How well do first-principles methods describe C10H6N2S3 (P21)?

Volume: lab: 12.43 Å³/atom (293 K, diffraction) | calculated: r²SCAN+rVV10 11.75 Å³/atom